We ran DFT-r2SCAN on Sn4CdTe5 [P-6m2] and found that its formation enthalpy is -0.16 eV atom⁻¹.
When Sc2PdAu [P4/mmm] is calculated with DFT-PBEsol, the mean atomic volume is 18.1 Å3/atom.
We ran DFT-PBEsol on Fe4Ga3Si [Im-3m] and found that its formation enthalpy is -0.25 eV atom⁻¹.
We ran MS0 on CuTiS3 [P21/m] (remark: doubtful: it includes the strain energy of another functional's geometry) and found that its formation enthalpy is -0.70 eV atom⁻¹.
When Li2HgSnS2Te2 [C2] is calculated with PET-OMAD-S+D3(BJ) (machine-learned potential), the mean atomic volume is 25.4 Å3/atom.
When C4H6I2N2Zn [Cmcm] (at 8 GPa) is calculated with r2SCAN+rVV10, the mean atomic volume is 12.2 Å3/atom. In the lab, C4H6I2N2Zn (Cmcm) at ambient pressure shows a volume of 17.37 Å³/atom (220 K, diffraction).
When sodium hexafluorohafnate(IV) [Immm] is calculated with DFT-PBEsol, the bulk modulus B0 is 55 GPa.
When TcCuF6 [R-3] (on the lattice of TcAgF6) is calculated with DFT-PBEsol, the calculated band-gap energy is 0.00 eV.
We ran SG4 on Ca5Bi2OSe [P4/mmm] and found that its Debye temperature ΘD from the average sound velocity is 277.5 K.
We ran DFT-r2SCAN on SnSiCo6Ge4 [P6/mmm] (remark: doubtful: it includes the strain energy of another functional's geometry) and found that its formation enthalpy is -0.09 eV atom⁻¹.
We ran DFT-PBEsol on HfTiMn3Ge4 [Fmm2] and found that its mass density is 8.743 g cm⁻³, its mean NN distance is 2.504 Å, its cell parameter a is 5.017 Å, its cell length b is 8.681 Å, its unit-cell parameter c is 11.89 Å and its average nearest-neighbor distance at the 15-coordinate Ti site is 2.931 Å.
We ran DFT-PBEsol on YCr2Si2 [I4/mmm] and found that its density of states within about 0.2 eV of the Fermi energy is 0.440 states/eV per atom and its maximum site-projected spin moment is 1.855 Bohr magnetons.